First-principles data

1. ErNiO2 (R-3m, rhombohedral): PBEsol (remark: not the ground state) lattice parameter a 3.510 Å, lattice parameter c 16.57 Å, theoretical density 7.269 g/cc, average nearest-neighbour interatomic distance 1.893 Å
2. ordered ZnSe0.5S0.25Te0.25 (I-42m, tetragonal): r²SCAN lattice parameter a 5.713 Å, lattice parameter c 11.40 Å, theoretical density 5.170 g/cc, average nearest-neighbour interatomic distance 2.413 Å
3. Mn2CoS2O4 (Cm, monoclinic): r2SCAN+rVV10 lattice parameter a 15.36 Å, lattice parameter b 2.887 Å, lattice parameter c 5.246 Å, theoretical density 4.240 g/cc, average nearest-neighbour interatomic distance 1.974 Å, conventional-cell β 90.87 deg
4. Ni3Cu7 (Cm): PBEsol lattice parameter a 15.34 Å, lattice parameter b 2.479 Å, lattice parameter c 5.961 Å, theoretical density 9.380 g/cc, average nearest-neighbour interatomic distance 2.468 Å, conventional-cell β 104.1 deg
5. Ti3NbFe (C2/m, monoclinic), at 6 GPa: r²SCAN lattice parameter a 15.54 Å, lattice parameter b 2.963 Å, lattice parameter c 6.654 Å, theoretical density 6.495 g/cc, average nearest-neighbour interatomic distance 2.570 Å, shortest Fe–X distance (X in the first shell) 2.500 Å
6. MgGeO3 (magnesium metagermanate) (Pbca, orthorhombic), -1.5% biaxial strain in the (001) plane: HSE06 lattice parameter a 5.273 Å, lattice parameter b 18.58 Å, lattice parameter c 9.094 Å, theoretical density 4.322 g/cc, average nearest-neighbour interatomic distance 1.783 Å, shortest O–X distance (X in the first shell) 1.701 Å [lab value: MgGeO3 (Pbca): a = 18.815, b = 8.957, c = 5.343 Å (298 K, X-ray powder diffraction, on the paper's own axes); unstrained MgGeO3 (ilmenite, R-3): density = 4.97 g/cm³]
7. IrNi3Cu3Al (R3m, rhombohedral): r²SCAN lattice parameter a 4.050 Å, lattice parameter c 19.77 Å, theoretical density 10.39 g/cc, average nearest-neighbour interatomic distance 2.436 Å
8. CIN (R3m, rhombohedral), at 2 GPa: HSE06+D3 lattice parameter a 6.408 Å, lattice parameter c 5.780 Å, theoretical density 3.707 g/cc, average nearest-neighbour interatomic distance 1.437 Å, shortest I–X distance (X in the first shell) 1.998 Å, maximum first-shell bond length around iodine 1.998 Å [lab value: CIN (hexagonal, R3m) at ambient pressure: a = 6.87, c = 6.02 Å]